Relaxed structures from a DFT study of interstitial As in Y2O3 (Ia-3)

They can include metastable forms and reference structures, such as a clean host or a free molecule. Learned potentials proposed many of the starting structures, and made any amorphous part.

A periodic cell (AsO48Y32, charge -3), relaxed in r2SCAN with forces of up to 0.15 eV/Å left:
81
Lattice="0 0 -10.6087 0 10.6087 0 10.6087 0 0" pbc="T T T"
Y 0.075 5.345 -10.583
Y 5.385 5.271 -10.596
Y 8.084 7.666 -10.565
Y 2.749 2.993 -10.515
Y 0.175 0.122 -10.385
O 4.034 1.365 -9.675
O 6.894 3.915 -9.56
O 1.596 6.649 -9.582
O 9.261 9.301 -9.533
O 4.466 8.944 -9.397
O 6.804 0.902 -9.333
O 6.462 6.777 -9.253
O 1.644 9.365 -9.311
O 9.466 1.714 -9.23
O 1.089 3.883 -9.226
O 3.995 4.291 -9.101
O 9.341 6.41 -9.07
Y 5.545 2.522 -8.219
Y 0.129 8.117 -8.223
Y 3.414 10.468 -8.132
Y 7.649 5.358 -7.95
Y 2.375 5.323 -7.947
Y 8.311 0.181 -7.791
Y 10.495 2.871 -7.654
Y 5.412 7.899 -7.619
As 1.146 0.628 -7.375
O 6.783 9.405 -6.853
O 4.153 1.501 -6.761
O 6.816 1.479 -6.76
O 3.959 6.37 -6.782
O 6.28 4.04 -6.742
O 9.185 4.396 -6.708
O 1.119 6.837 -6.654
O 9.521 9.061 -6.557
O 4.019 9.202 -6.381
O 1.499 3.964 -6.338
O 6.832 6.674 -6.308
O 9.302 1.518 -6.105
Y 5.551 0.17 -5.477
Y 2.662 2.28 -5.366
Y 7.837 2.943 -5.406
Y 0.042 5.321 -5.252
Y 5.309 5.328 -5.299
Y 2.72 7.711 -5.322
Y 7.977 8.252 -5.271
Y 10.538 0.005 -5.142
O 3.812 3.921 -4.28
O 9.172 6.672 -4.207
O 1.547 9.237 -4.202
O 6.886 1.418 -4.08
O 3.991 1.067 -3.881
O 1.119 1.501 -3.891
O 9.652 3.837 -3.877
O 4.293 6.831 -3.934
O 6.411 9.172 -3.946
O 6.684 4.286 -3.798
O 1.447 6.366 -3.783
O 9.258 9.487 -3.707
Y 5.324 2.635 -3.002
Y 0.078 7.964 -2.942
Y 2.386 0.022 -2.655
Y 3.051 5.282 -2.66
Y 8.36 5.278 -2.654
Y 7.699 0.005 -2.626
Y 5.411 7.941 -2.358
Y 0.073 2.671 -2.281
O 4.013 9.517 -1.597
O 9.343 1.048 -1.465
O 1.458 4.28 -1.462
O 6.776 6.345 -1.478
O 6.375 1.485 -1.421
O 4.318 3.788 -1.363
O 1.104 9.172 -1.388
O 9.634 6.809 -1.348
O 3.935 6.613 -1.104
O 6.912 9.19 -1.092
O 1.608 1.412 -1.016
O 9.192 3.954 -1.037
Y 7.984 2.309 -0.063
Y 2.74 8.224 -0.118
Y 5.427 10.57 -0.109

A periodic cell (AsO48Y32, charge -1), relaxed in r2SCAN with forces of up to 0.13 eV/Å left:
81
Lattice="0 0 -10.6087 0 10.6087 0 10.6087 0 0" pbc="T T T"
Y 2.628 2.962 -10.578
O 3.915 1.406 -9.621
O 6.768 3.953 -9.568
O 1.506 6.593 -9.595
O 9.014 9.239 -9.583
O 1.198 9.236 -9.445
O 9.362 1.669 -9.293
O 4.296 9.057 -9.277
O 1.032 3.811 -9.227
O 6.345 6.784 -9.234
O 6.633 1.025 -9.119
O 3.923 4.259 -9.111
O 9.205 6.316 -9.133
Y 5.338 2.691 -8.313
Y 10.53 7.913 -8.26
Y 8.3 0.001 -7.957
Y 2.301 5.304 -7.957
Y 7.601 5.305 -7.957
As 0.92 10.598 -7.967
Y 3.456 0.008 -7.949
Y 10.54 2.687 -7.653
Y 5.336 7.923 -7.6
O 9.208 4.291 -6.785
O 3.923 6.352 -6.805
O 6.633 9.588 -6.793
O 6.348 3.829 -6.68
O 1.032 6.795 -6.688
O 4.308 1.563 -6.626
O 9.361 8.94 -6.621
O 1.231 1.353 -6.486
O 9.028 1.372 -6.331
O 1.504 4.01 -6.32
O 6.768 6.659 -6.347
O 3.917 9.208 -6.287
Y 7.951 3.007 -5.297
Y 5.276 5.303 -5.302
Y 10.607 5.314 -5.305
Y 2.628 7.646 -5.338
Y 7.888 8.254 -5.26
Y 10.548 10.561 -5.313
Y 5.337 0.019 -5.243
Y 2.626 2.363 -5.224
O 1.468 9.235 -4.287
O 6.804 1.4 -4.23
O 3.812 3.959 -4.225
O 9.088 6.663 -4.246
O 9.559 3.813 -3.927
O 4.245 6.808 -3.943
O 6.309 9.142 -3.895
O 3.92 1.073 -3.785
O 1.022 1.474 -3.841
O 6.665 4.272 -3.808
O 1.372 6.359 -3.814
O 9.195 9.542 -3.788
Y 5.292 2.667 -2.983
Y 10.592 7.959 -3.007
Y 2.269 0.001 -2.653
Y 7.613 0 -2.652
Y 2.972 5.305 -2.653
Y 8.291 5.305 -2.653
Y 10.592 2.651 -2.301
Y 5.291 7.945 -2.322
O 9.193 1.07 -1.52
O 1.372 4.25 -1.494
O 6.663 6.337 -1.5
O 1.024 9.135 -1.472
O 3.918 9.538 -1.517
O 6.308 1.468 -1.408
O 4.245 3.803 -1.362
O 9.56 6.796 -1.38
O 9.088 3.946 -1.062
O 3.81 6.653 -1.081
O 6.8 9.21 -1.074
O 1.464 1.374 -1.021
Y 2.624 8.247 -0.08
Y 5.334 10.593 -0.058
Y 10.539 0.046 0.001
Y 7.888 2.357 -0.045
Y 5.274 5.308 -0.003
Y 10.607 5.293 -0.002
Y 7.948 7.601 -0.01

A periodic cell (AsO48Y32, atomic moments summing to 0.6 μB), relaxed in r2SCAN:
81
Lattice="0 0 -10.6087 0 10.6087 0 10.6087 0 0" pbc="T T T"
Y 5.346 0.042 -10.595
Y 7.949 2.375 -10.603
Y 5.27 5.314 -10.58
Y 0.021 5.357 -10.6
Y 2.654 8.354 -10.554
Y 2.684 3.047 -10.542
Y 7.859 7.504 -10.543
As 1.175 0.533 -9.987
O 3.986 1.474 -9.583
O 6.79 3.962 -9.556
O 1.485 6.715 -9.556
O 9.027 9.143 -9.502
O 1.048 3.906 -9.225
O 6.301 6.768 -9.18
O 4.313 9.163 -9.223
O 6.693 1.045 -9.105
O 9.356 1.671 -9.131
O 3.939 4.296 -9.078
O 9.205 6.313 -9.109
O 1.46 9.381 -8.763
Y 5.352 2.678 -8.287
Y 10.57 7.92 -8.209
Y 3.062 0.082 -7.939
Y 8.324 0.054 -7.95
Y 2.314 5.335 -7.949
Y 7.621 5.289 -7.919
Y 0.051 2.618 -7.666
Y 5.319 7.995 -7.592
O 9.256 4.249 -6.796
O 3.949 6.373 -6.787
O 6.701 9.596 -6.777
O 1.413 1.05 -6.708
O 4.279 1.549 -6.662
O 1.043 6.774 -6.657
O 6.376 3.843 -6.65
O 9.554 9.122 -6.61
O 1.53 3.928 -6.36
O 9.148 1.378 -6.289
O 6.817 6.712 -6.322
O 3.85 9.252 -6.332
Y 0.027 0.025 -5.278
Y 5.295 0.035 -5.331
Y 2.652 2.331 -5.28
Y 7.99 3.015 -5.303
Y 0.029 5.246 -5.332
Y 5.318 5.326 -5.291
Y 2.688 7.621 -5.336
Y 7.948 8.318 -5.285
O 6.754 1.44 -4.308
O 9.128 6.662 -4.292
O 1.521 9.219 -4.292
O 3.821 3.963 -4.242
O 1.055 1.5 -3.891
O 9.58 3.823 -3.905
O 1.428 6.294 -3.869
O 4.287 6.833 -3.906
O 6.331 9.152 -3.929
O 3.935 1.056 -3.808
O 6.699 4.294 -3.792
O 9.265 9.575 -3.644
Y 0.062 7.855 -3.131
Y 5.284 2.699 -2.992
Y 7.502 0.084 -2.748
Y 8.299 5.329 -2.657
Y 2.358 10.589 -2.677
Y 3.014 5.336 -2.627
Y 0.021 2.696 -2.291
Y 5.314 7.972 -2.296
O 9.156 1.122 -1.59
O 1.387 4.319 -1.475
O 6.664 6.344 -1.475
O 1.086 8.976 -1.491
O 3.978 9.578 -1.494
O 6.325 1.522 -1.403
O 4.267 3.857 -1.364
O 9.557 6.963 -1.359
O 1.64 1.487 -1.163
O 9.125 3.997 -1.051
O 3.814 6.732 -1.01
O 6.963 9.274 -1.04
Y 9.861 9.887 -0.732
